WC gives a (001) film of Co3Pd2 (about 8 Å thick ({210} on the underlying cubic axes)) a calculated energy band gap of 0.00 eV.

DFT (LDA) gives V_O× in rutile O2Os (in the oxygen-rich limit, using a cell of 24 atoms) (remark: doubtful: it includes the strain energy of another functional's geometry) a defect formation enthalpy ΔH_f of 5.41 eV.

EAM (force field) gives B2 CoFe (No. 221) a Hill-averaged shear modulus G_H of 68.39 GPa, a polycrystalline Young's modulus (Hill) of 183.0 GPa, a C11 of 221.9 GPa, a C12 of 171.0 GPa and a C44 of 129.1 GPa.

DFT-PBE predicts that a (100) slab of PtSi2Zr (No. 31) (d_slab = 4.1 Å) has a WF of 4.47 eV.

HSE06@PBE predicts that ordered Si0.5Ge0.5O2 (No. 113) has a calculated energy band gap of 4.55 eV.

DFT-PBEsol predicts that GeN4Sn2 (No. 11) has a calculated lowest direct bandgap of 0.532 eV.

MACE-MPA-0 (machine-learned potential) gives ordered HfSi0.5Ge0.5O4 (No. 71) a V/N of 10.7 A^3/atom.

DFT-PBEsol gives Mo3Ir (Pm-3n) an average DOS within approximately ±0.4 eV of the Fermi level of 1.076 states/eV per atom.

PW91 gives the (001) surface of ZnS2 (Pa-3) (6.0 Å film) an E_vac − E_VBM of 5.26 eV.

HSEsol predicts that the (010) surface of Mg4SeTe3 (Cm) (11.3 Å film) has a calculated lowest direct bandgap of 3.195 eV.

DFT-PBEsol gives V_Zr× in B1 NZr (in the nitrogen-rich limit, using a cell of 32 atoms) (remark: doubtful) a defect formation enthalpy ΔH_f of -0.23 eV.

PBE+D3(BJ) gives V_Mo× in MoS4Ta (No. 187) (biaxial ε_∥ = +1% on (0001), 24 atoms/cell) an average nearest-neighbor outward relaxation at the defect site of 0.055 Å and a largest displacement of a host atom of 0.070 Å.

r²SCAN+D3(BJ) gives Mo3S8V (No. 25) a formation energy of -1.05 eV/atom.

PBE+D3 gives the (11-20) surface of Hg2PBr (R3m) (8.7 Å film) an electron affinity (EA) of 4.09 eV.

Stillinger-Weber (force field) predicts that ordered Cd0.2Zn0.8S (No. 160) has a Hill-averaged shear modulus G_H of 29.27 GPa, a polycrystalline Young's modulus (Hill) of 78.21 GPa, a C11 of 121.4 GPa, a C12 of 56.49 GPa, a C13 of 58.28 GPa and a C33 of 126.6 GPa.

DFT-PBEsol gives Ge_Al (site 1 of 2) in dhcp Al (+2% biaxial strain in the (0001) plane, 1/36 doping) a length of lattice vector a of 2.893 Å, a lattice constant c of 9.226 Å, a mean distance between the dopant and its 12 nearest neighbours of 2.882 Å and a volume change per atom of 0.245 %.

PET-OMat-S (machine-learned potential) predicts that a (010) slab of ordered PbS0.8Te0.2 (No. 12) (d_slab = 6.5 Å) has a surface energy of 0.47 J/m2.

DFT-PBEsol predicts that Ag2CoCu4Rh (No. 129) has a D_calc of 10.15 g/cc, an average nearest-neighbour interatomic distance of 2.580 Å, a length of lattice vector a of 3.899 Å, a lattice constant c of 13.60 Å and a mean nearest-neighbour (NN) distance of rhodium for a coordination number of 12 of 2.657 Å.

DFT-PBE predicts that a (0001) slab of 4H-Ge (No. 194) (H-terminated 13.4 Å slab) has a slab thickness between the outermost non-H nuclei of 10.70 Å and a shortest distance between non-H atoms of 2.475 Å.

DFT-PBE gives a (100) slab of AsCaFe2P (No. 107) (d_slab = 3.8 Å) (remark: doubtful: it includes the strain energy of another functional's geometry) a surface energy of 1.62 J/m2.

DFT-PBEsol gives O_i× in Ag2O (No. 134) (biaxially strained by +1.5% in the (001) plane, supercell of 24 atoms, silver-rich) a defect formation enthalpy ΔH_f of 0.94 eV.

When ClK (Fm-3m) is measured, the volume is 31.08 Å³/atom (298 K, diffraction). PBE+D3+SOC predicts that rock-salt ClK has a V/N of 32.7 A^3/atom.

MACE-MPA-0 (machine-learned potential) gives ordered Sr0.5Ca0.5Br0.5Cl1.5 (No. 160) a V/N of 28.8 A^3/atom.

LDA (VWN) predicts that a (110) film of IrAl (about 11 Å thick) has an average DOS within approximately ±0.2 eV of the Fermi level of 0.326 states/eV per atom.

DFT-PBE gives ordered Zn0.5Cd0.5Se (No. 156) a length of lattice vector a of 4.207 Å and a lattice constant c of 13.92 Å.

DFT (LDA) gives V_C× (site 2 of 2) in ε-CW2 (calculated in a cell of 27 atoms) an average DOS within approximately ±0.4 eV of the Fermi level of 0.514 states/eV per atom.

DFT-HSE06 gives a (11-20) slab of ordered Ga0.5Al0.5P0.5Sb0.5 (No. 156) (d_slab = 4.1 Å) a calculated energy band gap of 2.26 eV.

DFT (LDA) gives a film, in (110) orientation, of AlNi (approx. thickness 14 Å, Fe instead of the outermost Al) an average DOS within approximately ±0.2 eV of the Fermi level of 0.703 states/eV per atom, a spin polarization around the Fermi energy of -40.10 % and a maximum spin magnetic moment on a single atom of 2.928 Bohr magnetons.

DFT-PBEsol gives BiNaSSe (No. 31) (remark: doubtful) a directional harmonic mean hole mass ⟨1/m_h*⟩⁻¹ of 1.659 m0.

rev-vdW-DF2 gives BrCoS (No. 59) a V/N of 19.5 A^3/atom.

As measured, bulk GeP2Zn (chalcopyrite, I-42d) has a smallest direct gap of 2.34 eV (298 K, at Gamma). HSE06@PBE predicts that a (110) slab of chalcopyrite-type GeP2Zn (d_slab = 5.8 Å) has a calculated lowest direct bandgap of 0.993 eV.

DFT-r2SCAN gives a neutral Al vacancy (next to 1 N) in In2AlN2P (Cm) (36-atom cell) (remark: doubtful) a total magnetic moment per cell of 1.002 Bohr magnetons.